Relaxed structures from a DFT study of Ag on Al's site in LaAlO3 (R-3c)

They can include metastable forms and reference structures, such as a clean host or a free molecule. Learned potentials proposed many of the starting structures, and made any amorphous part.

A periodic cell (AgAl15La16O48, charge +1, net moment 1 μB), relaxed in DD-RSH-CAM with forces of up to 0.24 eV/Å left:
80
Lattice="-5.3688 3.0997 8.7405 -5.3688 -3.0997 -8.7405 0 -6.1993 8.7405" pbc="T T T"
La -5.347 -3.096 -5.429
Al -2.685 -1.55 -4.369
O -6.797 -2.466 -3.271
O -4.119 -2.237 -3.328
O -5.261 -4.677 -3.233
Al -5.37 -3.096 -2.191
La -5.353 -6.102 -1.113
O -3.941 -3.729 -1.103
La -7.993 -1.583 -1.089
La -2.752 -1.559 -1.112
O -5.469 -1.515 -1.144
O -6.626 -3.944 -1.045
Al -2.685 -4.65 0.001
Al -5.37 -0.001 0.001
Ag -0.001 -0.001 0.001
O -6.788 -5.651 1.045
O -6.83 -0.684 1.015
O -1.573 -0.585 0.99
O -4.125 -5.318 1.051
La -5.368 -3.104 1.107
O -2.552 -3.118 1.125
O -4.155 -0.947 1.132
O -5.119 -7.823 1.237
O -7.855 -3.198 1.199
O -9.492 -1.171 1.198
Al -5.373 -6.164 2.206
Al -8.01 -1.587 2.226
Al -2.709 -1.57 2.209
O -5.534 -4.601 3.211
O -1.191 -2.136 3.207
O -8.191 0.044 3.215
O -2.817 0.018 3.245
O -6.616 -7.072 3.317
O -3.94 -6.782 3.301
La -8.057 -4.659 3.289
La -2.683 -4.651 3.278
O -3.897 -2.451 3.35
O -6.565 -2.118 3.282
La -5.354 0.019 3.286
O -9.226 -2.466 3.421
Al -5.37 -3.1 4.371
Al -0.001 -3.1 4.371
Al -2.685 1.55 4.371
O -1.514 -3.734 5.321
O -6.843 -3.748 5.393
O -6.799 0.582 5.441
O -4.123 0.872 5.425
O -7.923 -6.218 5.498
La -5.385 -6.219 5.456
O -2.548 -6.244 5.528
O -9.548 -4.064 5.535
O -4.175 -4.082 5.461
O -5.206 -1.599 5.531
La -8.057 -1.549 5.464
La -2.682 -1.54 5.454
Al -8.03 -4.63 6.534
Al -2.729 -4.614 6.516
Al -5.366 -0.036 6.536
O -1.248 -5.03 7.545
O -2.885 -3.002 7.543
O -5.621 1.622 7.505
O -6.584 -5.253 7.611
O -8.187 -3.081 7.617
La -5.371 -3.095 7.635
O -3.91 -5.516 7.727
O -6.614 -0.881 7.691
O -3.951 -0.549 7.698
O -9.167 -5.615 7.753
Al -2.685 -1.55 8.741
La -2.747 -4.617 9.831
O -6.798 -2.471 9.846
O -4.113 -2.255 9.787
O -5.27 -4.685 9.886
La -7.988 -4.641 9.855
La -5.386 -0.098 9.854
Al -5.368 -3.105 10.933
O -3.941 -3.734 12.014
O -5.478 -1.523 11.975
O -6.62 -3.962 12.07
La -5.392 -3.104 14.171

A periodic cell (AgAl15La16O48, net moment 2 μB), relaxed in DD-RSH-CAM:
80
Lattice="-5.3688 3.0997 8.7405 -5.3688 -3.0997 -8.7405 0 -6.1993 8.7405" pbc="T T T"
La -5.357 -3.085 -5.458
Al -2.685 -1.55 -4.369
O -6.803 -2.476 -3.264
O -4.126 -2.239 -3.333
O -5.26 -4.682 -3.228
Al -5.369 -3.097 -2.189
La -5.344 -6.122 -1.094
O -3.935 -3.722 -1.107
La -8.011 -1.567 -1.097
La -2.721 -1.557 -1.091
O -5.48 -1.518 -1.143
O -6.617 -3.96 -1.043
Al -2.685 -4.65 0.001
Al -5.37 0 0.001
Ag -0.001 0 0.001
O -6.862 -0.662 0.993
O -1.661 -0.616 1.049
O -6.803 -5.636 1.059
O -4.122 -5.28 1.064
La -5.38 -3.111 1.107
O -2.549 -3.123 1.12
O -7.865 -3.183 1.188
O -9.506 -1.155 1.191
O -4.216 -0.968 1.157
O -5.093 -7.719 1.284
Al -5.365 -6.159 2.217
Al -8.025 -1.576 2.214
Al -2.724 -1.566 2.212
O -5.554 -4.595 3.221
O -1.194 -2.137 3.222
O -8.221 0.061 3.188
O -6.618 -7.086 3.322
O -3.923 -6.733 3.349
La -8.058 -4.655 3.287
La -2.67 -4.642 3.279
O -6.566 -2.101 3.272
La -5.359 0.027 3.286
O -2.843 0.01 3.277
O -9.231 -2.462 3.412
O -3.895 -2.475 3.354
Al -5.37 -3.1 4.371
Al -0.001 -3.1 4.371
Al -2.685 1.55 4.371
O -1.509 -3.738 5.331
O -6.844 -3.725 5.389
O -6.816 0.533 5.393
O -4.121 0.886 5.421
O -7.896 -6.21 5.465
La -5.379 -6.226 5.457
O -9.545 -4.063 5.52
O -4.174 -4.098 5.47
La -8.069 -1.558 5.464
O -5.185 -1.606 5.521
La -2.681 -1.544 5.455
O -2.518 -6.261 5.554
Al -8.015 -4.634 6.531
Al -2.715 -4.624 6.528
Al -5.374 -0.041 6.525
O -5.646 1.519 7.458
O -6.524 -5.232 7.585
O -1.234 -5.045 7.552
O -8.19 -3.077 7.623
La -5.361 -3.089 7.636
O -2.874 -3.017 7.555
O -9.079 -5.584 7.693
O -3.877 -5.538 7.75
O -6.617 -0.919 7.678
O -3.937 -0.564 7.684
Al -2.685 -1.55 8.741
La -8.02 -4.642 9.832
La -2.728 -4.633 9.84
O -4.122 -2.24 9.785
La -5.395 -0.079 9.836
O -5.259 -4.682 9.886
O -6.805 -2.478 9.85
Al -5.37 -3.103 10.932
O -3.935 -3.723 12.006
O -5.479 -1.518 11.97
O -6.614 -3.961 12.075
La -5.383 -3.115 14.199

A periodic cell (AgAl15La16O48, charge -1, net moment 1 μB), relaxed in DD-RSH-CAM:
80
Lattice="-5.3688 3.0997 8.7405 -5.3688 -3.0997 -8.7405 0 -6.1993 8.7405" pbc="T T T"
La -5.383 -3.076 -5.514
Al -2.685 -1.55 -4.369
O -5.224 -4.637 -3.288
O -6.768 -2.44 -3.282
O -4.081 -2.196 -3.247
Al -5.366 -3.101 -2.19
La -5.367 -6.164 -1.056
O -6.65 -4.009 -1.118
O -3.964 -3.755 -1.091
La -8.033 -1.585 -1.078
O -5.534 -1.559 -1.087
La -2.709 -1.562 -1.086
Al -2.685 -4.65 0.001
Al -5.37 0 0.001
Ag -0.001 0 0.001
O -6.78 -5.584 1.048
O -2.448 -3.04 1.01
O -7.817 -3.145 1.131
La -5.373 -3.09 1.102
O -4.176 -0.939 1.133
O -6.818 -0.615 1.071
O -4.97 -7.509 1.234
O -4.067 -5.117 1.198
O -9.441 -1.146 1.16
O -1.603 -0.515 1.231
Al -5.348 -6.117 2.244
Al -8.029 -1.576 2.213
Al -2.718 -1.56 2.212
O -6.657 -7.16 3.228
O -3.925 -2.554 3.249
O -1.224 -2.176 3.24
O -8.302 0.041 3.219
La -8.086 -4.663 3.283
La -2.643 -4.653 3.291
O -5.644 -4.627 3.302
O -9.257 -2.511 3.349
O -6.596 -2.111 3.295
La -5.367 0.033 3.273
O -3.953 -6.709 3.435
O -2.92 -0.053 3.381
Al -5.37 -3.1 4.371
Al -0.001 -3.1 4.371
Al -2.685 1.55 4.371
O -6.786 0.509 5.307
O -7.819 -6.147 5.362
O -4.144 -4.088 5.447
O -1.483 -3.688 5.394
O -5.095 -1.573 5.44
La -5.371 -6.233 5.469
O -2.436 -6.241 5.523
O -9.515 -4.024 5.502
O -6.814 -3.646 5.494
La -8.096 -1.549 5.451
La -2.653 -1.536 5.461
O -4.082 0.961 5.514
Al -8.022 -4.64 6.53
Al -2.711 -4.624 6.529
Al -5.391 -0.083 6.498
O -9.136 -5.686 7.511
O -6.673 -1.082 7.544
O -5.77 1.31 7.507
O -6.563 -5.261 7.609
O -1.299 -5.054 7.582
La -5.367 -3.109 7.641
O -2.922 -3.055 7.612
O -3.922 -5.584 7.671
O -8.292 -3.16 7.732
O -3.96 -0.616 7.694
Al -2.685 -1.55 8.741
La -8.032 -4.636 9.828
O -5.206 -4.641 9.829
La -2.705 -4.617 9.82
O -6.775 -2.445 9.834
La -5.372 -0.038 9.798
O -4.088 -2.192 9.861
Al -5.373 -3.099 10.932
O -6.658 -4.005 11.989
O -3.97 -3.76 12.024
O -5.515 -1.562 12.03
La -5.356 -3.122 14.256

A periodic cell (AgAl15La16O48, charge -2), relaxed in DD-RSH-CAM with forces of up to 0.11 eV/Å left:
80
Lattice="-5.3688 3.0997 8.7405 -5.3688 -3.0997 -8.7405 0 -6.1993 8.7405" pbc="T T T"
La -5.37 -3.096 -5.643
O -5.23 -4.656 -3.27
O -6.79 -2.434 -3.26
O -4.081 -2.193 -3.257
Al -5.367 -3.099 -2.208
La -5.369 -6.154 -1.07
O -6.635 -3.998 -1.105
O -3.96 -3.749 -1.102
La -8.007 -1.573 -1.072
O -5.509 -1.56 -1.095
La -2.722 -1.57 -1.069
O -6.807 -5.588 1.034
O -2.488 -3.093 1.026
O -6.807 -0.602 1.035
O -4.101 -5.186 1.14
O -7.814 -3.143 1.128
La -5.368 -3.102 1.08
O -4.188 -0.954 1.136
O -5.071 -7.599 1.245
O -9.425 -1.105 1.263
O -1.616 -0.577 1.261
Al -5.359 -6.148 2.219
Al -8.014 -1.584 2.221
Al -2.731 -1.566 2.22
O -6.658 -7.154 3.239
La -8.079 -4.678 3.249
La -2.645 -4.658 3.247
O -1.215 -2.191 3.239
La -5.38 0.04 3.248
O -5.626 -4.636 3.264
O -3.917 -2.563 3.252
O -6.563 -2.117 3.254
O -8.234 0.03 3.253
O -3.93 -6.729 3.395
O -9.225 -2.544 3.399
O -2.953 -0.047 3.408
Al -8.052 -7.744 4.374
Al -5.368 -3.099 4.354
Al -0.004 -3.101 4.374
Al -8.049 1.545 4.372
O -7.815 -6.137 5.342
O -1.511 -3.688 5.349
O -6.779 0.543 5.349
O -4.169 -4.102 5.424
O -6.838 -3.63 5.426
O -5.093 -1.553 5.415
La -5.363 -6.25 5.452
O -2.435 -6.226 5.525
O -9.552 -4.074 5.539
La -8.1 -1.532 5.452
La -2.647 -1.521 5.454
O -4.121 1.016 5.542
Al -7.969 -4.63 6.509
Al -2.741 -4.586 6.507
Al -5.395 -0.084 6.508
O -6.419 -5.224 7.517
O -3.002 -2.955 7.529
O -6.683 -1.138 7.514
O -1.428 -4.842 7.645
La -5.368 -3.099 7.644
O -8.835 -5.642 7.653
O -3.887 -5.594 7.682
O -8.273 -3.144 7.694
O -3.951 -0.571 7.684
O -5.84 1.162 7.662
Al -5.344 -6.18 8.724
Al -8.049 -1.58 8.722
Al -2.712 -1.536 8.723
La -8.101 -4.689 9.774
La -2.629 -4.668 9.771
O -5.186 -4.645 9.833
O -6.8 -2.476 9.839
O -4.112 -2.165 9.844
La -5.379 0.052 9.778
Al -5.369 -3.101 10.895
O -6.623 -3.997 12.026
O -3.971 -3.742 12.03
O -5.518 -1.576 12.037
La -5.372 -3.101 14.117
Ag -5.365 -3.111 17.143

A periodic cell (AgAl15La16O48, charge -2), relaxed in r2SCAN with forces of up to 0.12 eV/Å left:
80
Lattice="-5.3688 3.0997 8.7405 -5.3688 -3.0997 -8.7405 0 -6.1993 8.7405" pbc="T T T"
La -5.368 -3.1 -5.639
O -5.243 -4.656 -3.276
O -6.781 -2.422 -3.269
O -4.078 -2.207 -3.268
Al -5.367 -3.1 -2.21
La -5.366 -6.162 -1.067
O -6.642 -3.985 -1.103
O -3.967 -3.763 -1.103
La -8.019 -1.577 -1.07
O -5.498 -1.557 -1.1
La -2.726 -1.562 -1.064
O -6.792 -5.579 1.031
O -2.501 -3.089 1.027
O -6.809 -0.617 1.031
O -4.093 -5.199 1.142
O -7.829 -3.147 1.135
La -5.368 -3.095 1.075
O -4.183 -0.939 1.142
O -5.083 -7.618 1.235
O -9.432 -1.085 1.248
O -1.597 -0.581 1.244
Al -5.362 -6.152 2.217
Al -8.015 -1.58 2.218
Al -2.728 -1.567 2.216
O -6.659 -7.145 3.239
O -1.223 -2.2 3.235
O -8.223 0.033 3.245
La -8.079 -4.687 3.25
La -2.639 -4.658 3.252
O -5.616 -4.634 3.26
O -3.917 -2.554 3.254
O -6.569 -2.122 3.253
La -5.384 0.041 3.251
O -3.939 -6.739 3.39
O -9.228 -2.53 3.394
O -2.937 -0.049 3.401
Al -8.055 -7.744 4.374
Al -5.368 -3.099 4.351
Al -0.003 -3.103 4.373
Al -8.048 1.548 4.373
O -7.827 -6.137 5.349
O -4.167 -4.095 5.422
O -1.505 -3.704 5.352
O -6.835 -3.635 5.423
O -5.101 -1.556 5.417
La -8.1 -1.528 5.449
O -6.772 0.554 5.355
La -5.362 -6.248 5.452
O -2.446 -6.23 5.535
O -9.547 -4.062 5.545
La -2.642 -1.52 5.454
O -4.115 1.002 5.545
Al -7.968 -4.624 6.507
Al -2.748 -4.588 6.506
Al -5.391 -0.087 6.508
O -6.427 -5.232 7.512
O -2.992 -2.956 7.52
O -6.684 -1.128 7.509
O -8.83 -5.636 7.672
O -3.892 -5.576 7.687
O -1.433 -4.84 7.661
O -8.256 -3.145 7.692
La -5.367 -3.105 7.652
O -3.964 -0.585 7.688
O -5.844 1.158 7.679
Al -5.348 -6.183 8.724
Al -8.049 -1.576 8.722
Al -2.708 -1.539 8.724
La -8.103 -4.685 9.789
La -2.628 -4.668 9.788
O -5.212 -4.649 9.834
O -6.79 -2.455 9.838
O -4.102 -2.184 9.839
La -5.373 0.058 9.794
Al -5.369 -3.1 10.899
O -6.634 -3.979 12.028
O -3.98 -3.763 12.029
O -5.494 -1.572 12.035
La -5.368 -3.102 14.135
Ag -5.363 -3.112 17.096

A periodic cell (AgAl15La16O48, charge -1, net moment 1 μB), relaxed in DD-RSH-CAM:
80
Lattice="-5.3688 3.0997 8.7405 -5.3688 -3.0997 -8.7405 0 -6.1993 8.7405" pbc="T T T"
La -5.347 -3.091 -5.513
Al -5.368 -6.199 -4.369
Al -8.053 -1.549 -4.369
Al -2.684 -1.549 -4.369
O -5.228 -4.659 -3.254
O -6.776 -2.454 -3.284
O -4.097 -2.21 -3.279
Al -5.371 -3.099 -2.191
La -5.372 -6.165 -1.09
O -6.639 -3.991 -1.095
O -3.949 -3.725 -1.089
La -8.026 -1.566 -1.054
O -5.518 -1.541 -1.112
La -2.722 -1.541 -1.078
Al -8.053 -4.648 0.001
Al -2.684 -4.649 0.001
Al -5.369 0.001 0.001
Ag 0 0.001 0.001
O -6.78 -5.654 1.013
O -4.092 -5.208 1.135
La -5.356 -3.107 1.103
O -2.488 -3.081 1.065
O -4.185 -0.955 1.134
O -6.812 -0.634 1.053
O -5.016 -7.651 1.225
O -7.769 -3.213 1.193
O -9.392 -1.234 1.237
O -1.634 -0.549 1.158
Al -5.36 -6.166 2.21
Al -7.995 -1.609 2.243
Al -2.715 -1.557 2.211
O -6.641 -7.152 3.242
O -1.179 -2.133 3.215
O -8.244 0.039 3.236
La -8.072 -4.68 3.292
La -2.655 -4.66 3.271
O -5.614 -4.63 3.254
O -3.9 -2.53 3.292
O -6.556 -2.101 3.3
La -5.365 0.042 3.282
O -3.95 -6.745 3.376
O -9.203 -2.527 3.433
O -2.915 -0.031 3.35
Al -5.369 -3.099 4.371
O -1.535 -3.67 5.309
O -7.823 -6.167 5.393
O -4.181 -4.096 5.443
O -6.788 0.547 5.366
La -5.372 -6.239 5.46
O -2.494 -6.236 5.506
O -9.558 -4.065 5.527
O -6.837 -3.668 5.451
O -5.123 -1.568 5.488
La -8.081 -1.54 5.471
La -2.665 -1.515 5.45
O -4.097 0.956 5.5
Al -8.022 -4.64 6.532
Al -2.741 -4.589 6.5
Al -5.377 -0.031 6.531
O -1.344 -4.964 7.505
O -2.969 -2.985 7.55
O -5.721 1.453 7.517
O -9.103 -5.65 7.585
O -6.552 -5.244 7.608
La -5.383 -3.09 7.639
O -6.645 -0.988 7.607
O -3.926 -5.563 7.689
O -8.25 -3.116 7.677
O -3.958 -0.544 7.729
La -8.015 -4.656 9.82
La -2.711 -4.634 9.797
O -6.787 -2.472 9.831
O -4.098 -2.207 9.837
La -5.365 -0.034 9.832
O -5.218 -4.656 9.854
Al -5.366 -3.099 10.933
O -6.639 -3.988 12.021
O -3.96 -3.743 12.027
O -5.509 -1.538 11.996
La -5.392 -3.106 14.256

A periodic cell (AgAl15La16O48, charge +1, atomic moments summing to 0.9 μB), relaxed in r2SCAN:
80
Lattice="-5.3688 3.0997 8.7405 -5.3688 -3.0997 -8.7405 0 -6.1993 8.7405" pbc="T T T"
La -5.373 -3.077 -5.429
Al -2.685 -1.549 -4.371
O -5.224 -4.652 -3.272
O -6.727 -2.427 -3.334
O -4.04 -2.234 -3.23
Al -5.371 -3.101 -2.191
La -5.366 -6.132 -1.09
O -6.702 -3.962 -1.145
La -8.006 -1.599 -1.113
La -2.765 -1.574 -1.107
O -5.518 -1.547 -1.104
O -4.017 -3.777 -1.043
Al -2.685 -4.649 -0.001
Ag 0 0 -0.001
O -6.722 -5.56 1.008
O -2.462 -3.05 1.037
O -9.4 -1.081 0.992
O -7.853 -3.13 1.138
La -5.371 -3.098 1.101
O -4.062 -0.892 1.054
O -6.742 -0.672 1.127
O -4.992 -7.627 1.203
O -4.031 -5.212 1.207
O -1.426 -0.527 1.262
Al -5.364 -6.136 2.227
Al -8.019 -1.562 2.214
Al -2.716 -1.576 2.206
O -6.698 -7.097 3.208
O -4.001 -2.485 3.205
O -9.357 -2.429 3.247
O -8.276 0.041 3.205
La -8.079 -4.643 3.287
O -5.619 -4.622 3.281
La -2.668 -4.645 3.285
O -1.313 -2.212 3.314
La -5.364 0.005 3.273
O -2.878 -0.023 3.303
O -4.006 -6.769 3.424
O -6.673 -2.155 3.358
Al -5.369 -3.099 4.369
Al -0.001 -3.099 4.37
Al -2.685 1.55 4.369
O -6.733 0.571 5.315
O -7.861 -6.175 5.436
O -9.426 -3.986 5.425
O -4.065 -4.042 5.38
La -5.375 -6.202 5.465
O -2.463 -6.239 5.534
O -1.382 -3.769 5.492
O -6.738 -3.713 5.533
La -8.071 -1.553 5.453
O -5.12 -1.576 5.457
La -2.66 -1.555 5.452
O -4.04 0.899 5.531
Al -8.022 -4.622 6.533
Al -2.72 -4.636 6.525
Al -5.375 -0.062 6.511
O -9.313 -5.67 7.477
O -6.708 -0.986 7.532
O -5.748 1.429 7.535
O -3.997 -5.526 7.611
La -5.368 -3.1 7.638
O -2.886 -3.068 7.601
O -6.677 -5.306 7.685
O -1.339 -5.118 7.747
O -8.276 -3.148 7.702
O -4.017 -0.638 7.731
Al -5.37 -6.199 8.74
Al -2.685 -1.549 8.739
O -5.221 -4.65 9.842
La -7.973 -4.623 9.846
O -6.721 -2.42 9.782
La -5.372 -0.066 9.829
La -2.733 -4.598 9.851
O -4.037 -2.236 9.884
Al -5.368 -3.097 10.93
O -6.699 -3.964 11.969
O -5.515 -1.547 12.011
O -4.012 -3.77 12.073
La -5.366 -3.123 14.169

A periodic cell (AgAl15La16O48, charge -1, atomic moments summing to 1 μB), relaxed in r2SCAN:
80
Lattice="-5.3688 3.0997 8.7405 -5.3688 -3.0997 -8.7405 0 -6.1993 8.7405" pbc="T T T"
La -5.378 -3.116 -5.522
O -5.261 -4.642 -3.286
O -6.781 -2.421 -3.259
O -4.094 -2.221 -3.287
Al -5.369 -3.097 -2.193
La -5.345 -6.163 -1.081
O -6.636 -3.995 -1.092
O -3.956 -3.768 -1.113
La -8.027 -1.558 -1.09
O -5.484 -1.554 -1.093
La -2.709 -1.556 -1.056
Al -2.685 -4.649 -0.001
Al -5.369 0 -0.001
O -2.524 -3.07 1.043
O -6.87 -0.614 1.009
O -6.783 -5.589 1.059
O -4.093 -5.202 1.143
O -7.85 -3.15 1.139
La -5.381 -3.11 1.094
O -5.029 -7.601 1.158
O -9.487 -1.133 1.223
O -4.262 -0.951 1.199
O -1.734 -0.548 1.232
Al -5.364 -6.16 2.215
Al -8.023 -1.573 2.212
Al -2.765 -1.575 2.243
O -6.64 -7.197 3.208
O -1.216 -2.196 3.22
O -8.229 0.032 3.232
La -8.082 -4.663 3.268
O -5.607 -4.655 3.294
La -2.647 -4.674 3.28
O -3.915 -2.57 3.298
O -6.571 -2.125 3.252
La -5.382 0.047 3.286
O -3.951 -6.769 3.353
O -9.239 -2.489 3.377
O -2.938 -0.075 3.436
Al -2.685 -7.749 4.369
Al -5.37 -3.099 4.369
Al -0.001 -3.099 4.37
O -7.801 -6.123 5.302
O -1.499 -3.709 5.361
O -6.824 -3.628 5.441
O -5.131 -1.542 5.444
O -6.788 0.571 5.386
La -5.357 -6.245 5.452
O -2.51 -6.23 5.507
O -4.168 -4.073 5.486
O -9.523 -4.003 5.519
La -8.092 -1.525 5.46
La -2.658 -1.536 5.47
O -4.098 0.998 5.53
Al -7.974 -4.623 6.496
Al -2.716 -4.625 6.527
Al -5.375 -0.039 6.524
O -9.004 -5.65 7.507
O -6.476 -5.247 7.54
O -1.252 -5.065 7.516
La -5.358 -3.088 7.644
O -2.889 -3.048 7.6
O -6.646 -0.996 7.596
O -5.71 1.403 7.58
O -3.869 -5.583 7.73
O -8.215 -3.128 7.696
O -3.956 -0.609 7.68
Ag 0 -6.199 8.739
Al -2.685 -1.549 8.739
La -8.03 -4.643 9.796
O -5.255 -4.644 9.831
La -2.712 -4.639 9.828
O -4.103 -2.202 9.831
La -5.395 -0.035 9.82
O -6.783 -2.43 9.851
Al -5.37 -3.102 10.932
O -6.644 -3.977 12.026
O -3.958 -3.777 11.998
O -5.478 -1.557 12.024
Al -2.685 -4.649 13.11
La -5.361 -3.084 14.261
